First-principles data

At the GGA-PBE level, the strontium hafnium ruthenium oxide Sr2HfRuO6 [I4/m, tetragonal] (uniaxially strained by -2.4% along [110]) shows a net magnetic moment μ of 0.20 Bohr magnetons per atom. According to optB88-vdW, the Co-Pd compound Co3Pd [C2/m, monoclinic] has a net magnetic moment μ of 1.34 Bohr magnetons per atom. According to GGA-PBE, Mn2AlB2 MAB phase [Cmmm] (-2.4% uniaxial strain along [100], other dimensions held) has a net magnetic moment μ of 0.16 Bohr magnetons per atom. According to DFT-LDA, the vanadium tin platinum selenide VSnPtSe6 [P3m1, trigonal] (+1.5% strain along [11-20], no Poisson relaxation) has a net magnetic moment μ of 0.14 Bohr magnetons per atom. According to r²SCAN, CaIrO3 [Cmcm] has a net magnetic moment μ of 0.20 Bohr magnetons per atom. In the lab, CaIrO3 (Cmcm) shows a saturation moment per atom of 0.008 μB (polycrystal, 5 K, SQUID magnetometry). At the GGA-PBEsol level, the lead cobalt titanium oxide PbCo2TiO6 [R3, rhombohedral] shows a net magnetic moment μ of 0.31 Bohr magnetons per atom. At the PW91 level, the lithium manganese vanadium oxide Li2MnV3O8 [R3m, rhombohedral] (pressurized to 2 GPa) shows a net magnetic moment μ of 0.57 Bohr magnetons per atom. According to GGA-PBE, WTi3O8 [C2/m] (+0.75% biaxial strain in the (010) plane) has a net magnetic moment μ of 0.10 Bohr magnetons per atom. At the vdW-DF-cx level, KLaZrRuO6 [F-43m] shows a net magnetic moment μ of 0.19 Bohr magnetons per atom. At the rVV10 level, the Fe-Pd-Zn compound Fe2PdZn [P4/mmm, tetragonal] (remark: not the ground state) shows a net magnetic moment μ of 0.00 Bohr magnetons per atom. According to GGA-PBE, the Fe-Pt-Mn-Ni compound Fe2Pt3MnNi2 [Pmm2, orthorhombic] (remark: not the ground state) has a net magnetic moment μ of 1.48 Bohr magnetons per atom. According to LAK, the Ru-Ni-Ga compound RuNi2Ga [Fm-3m, cubic] (pressurized to 12 GPa) has a net magnetic moment μ of 0.64 Bohr magnetons per atom. At the revPBE level, an ultrathin sheet of CoCrS2Br2 shows a net magnetic moment μ of 0.51 Bohr magnetons per atom. According to r²SCAN, the tungsten rhenium sulfide WReS4 [P-6m2, hexagonal] has a net magnetic moment μ of 0.15 Bohr magnetons per atom. At the TPSS level, γ′-Fe4C (uniaxially strained by +3% along [111]) shows a net magnetic moment μ of 1.68 Bohr magnetons per atom. According to LAK, the Mn-Ni-Ag-Ga compound MnNiAgGa [P4mm, tetragonal] has a net magnetic moment μ of 0.87 Bohr magnetons per atom. At the GGA-PBE level, the magnesium nickel oxide MgNiO2 [P3m1, trigonal] (remark: doubtful) shows a net magnetic moment μ of 0.50 Bohr magnetons per atom. At the PBE+U level, the lithium copper manganese fluoride LiCu3Mn2F12 [Cmmm, orthorhombic] shows a net magnetic moment μ of 0.33 Bohr magnetons per atom. According to GGA-PBE, HgV2P4O14 [P-1, triclinic] ((010) in-plane biaxial strain of -1%) has a net magnetic moment μ of 0.11 Bohr magnetons per atom. At the DFT-LDA level, Zr2VSnSe8 [P-3m1] shows a net magnetic moment μ of 0.00 Bohr magnetons per atom. At the GGA-PBE level, ordered Co2In0.5Ga0.5 [P-6m2, hexagonal] shows a net magnetic moment μ of 0.62 Bohr magnetons per atom. At the GGA-PBE level, the manganese thallium germanide Mn2Tl5Ge5 [Cmcm, orthorhombic] shows a net magnetic moment μ of 0.00 Bohr magnetons per atom. At the GGA-PBEsol level, ordered W0.5Mo0.5Co3 [P-6m2, hexagonal] (sheared by +5.4% between the [1-100] and [0001] axes) shows a net magnetic moment μ of 0.19 Bohr magnetons per atom. According to r²SCAN, NaLaCo6O8 [Pm-3] has a net magnetic moment μ of 0.00 Bohr magnetons per atom. According to GGA-PBEsol, the barium cobalt platinum arsenide BaCoPtAs2 [I-4m2, tetragonal] (using the BaCoNiAs2 cell parameters) (remark: doubtful) has a net magnetic moment μ of 0.20 Bohr magnetons per atom. According to r²SCAN, the Mn-Fe-Ni compound MnFe3Ni12 [P4/mmm, tetragonal] ((001) in-plane biaxial strain of +1.6%) has a net magnetic moment μ of 1.34 Bohr magnetons per atom. At the GGA-PBE level, the Pd-Fe-Co compound Pd2FeCo [Pmm2, orthorhombic] (using the Mn2FeCo cell parameters) shows a net magnetic moment μ of 1.21 Bohr magnetons per atom. At the rVV10 level, the manganese telluride MnTe [Fm-3m, cubic] (remark: not the ground state) shows a net magnetic moment μ of 2.21 Bohr magnetons per atom. At the r²SCAN level, the strontium iron vanadium oxide Sr5Fe2V3O14 [P-3m1, trigonal] shows a net magnetic moment μ of 0.36 Bohr magnetons per atom. At the GGA-PBE level, Na2CuSi2O6 [P21/c] shows a net magnetic moment μ of 0.09 Bohr magnetons per atom. At the GGA-PBE level, KGdSeTe [R3m] (+2.25% biaxial strain in the (0001) plane, other dimensions held) shows a net magnetic moment μ of 1.75 Bohr magnetons per atom. According to LAK, A-type Nd2O3 ((0001) in-plane biaxial strain of +1.5%) has a net magnetic moment μ of 1.20 Bohr magnetons per atom.